Calculated properties

Mg3Cd3Zn2O8 (Amm2), neutral Zn-on-Cd antisite (site 1 of 2), 32-atom cell | r²SCAN | average outward movement of the atoms coordinating the defect site -0.088 Å | displacement d_max of the most displaced host atom 0.116 Å
TaW2 (I4/mmm) | HSE | DOS within ~0.4 eV of EF 0.381 states/eV per atom
LaMnSbO6 (P312), (11-20) surface, 10.2 Å film | HSE | net magnetic moment μ 0.33 μB/atom
NbRuP (Pnma) | DFT-LDA | DOS within ~0.4 eV of EF 0.440 states/eV per atom
L12 Fe3Ge | GGA-PBEsol | DOS within ~0.4 eV of EF 0.927 states/eV per atom | DOS spin polarization near EF -52.24 % | maximum atom-resolved spin moment 2.140 μ_B [experiment: ordered moment 2.2 μB (for Fe, magnetization and Mossbauer spectroscopy)]
Hg3ZnS2Se2 (Cmm2), V_{S} (q = 0), 32-atom cell | r²SCAN | average outward movement of the atoms coordinating the defect site -0.300 Å | displacement d_max of the most displaced host atom 0.847 Å
SrGaSi (P-6m2), In_{Ga}, 1 in 8 | GGA-PBEsol | DOS within ~0.4 eV of EF 0.370 states/eV per atom
KPb2C2O6F (P63/mmc), sheet, 1 layer | TASK | E_vac − E_CBM 0.68 eV
HfWAs2 (Pmc21) | GGA-PBEsol | volume 17.6 Å3/atom
Ta5Cu4Ge4 (P-1), Ta_{Cu} (q = 0), 26-atom cell | r²SCAN+SOC | DOS within ~0.4 eV of EF 0.331 states/eV per atom
alpha-Rb2Te (010), 11.0 Å film | HSE | surface energy per unit area 0.20 J/m2
Ni2AgSn, film, in (100) orientation,, about 9 Å thick ({0001} on the underlying hexagonal axes) | HSE12 | calculated VBM–CBM gap 0.00 eV
ScPt3Ga3 (10-11) (R-3), 11.0 Å film | r²SCAN | ⟨dNN⟩ 2.528 Å | film thickness (nucleus to nucleus) 9.992 Å | minimum interatomic distance 2.469 Å
V2CrCo (P4/mmm), Fe substituting for Co, 1 in 8 | GGA-PBEsol | a 2.871 Å | unit-cell edge length c 5.669 Å | mean dopant–neighbour distance over the 8 closest atoms 2.484 Å | lattice volume change on a per-atom basis -0.127 %
Cs2KRhF6 (110) (Fm-3m), 12.7 Å film | HSE | surface energy per unit area 0.35 J/m2
LiLuSTe (11-20) (P3m1), 6.1 Å film | AM05 (remark: doubtful: it includes the strain energy of another functional's geometry) | surface energy per unit area 0.67 J/m2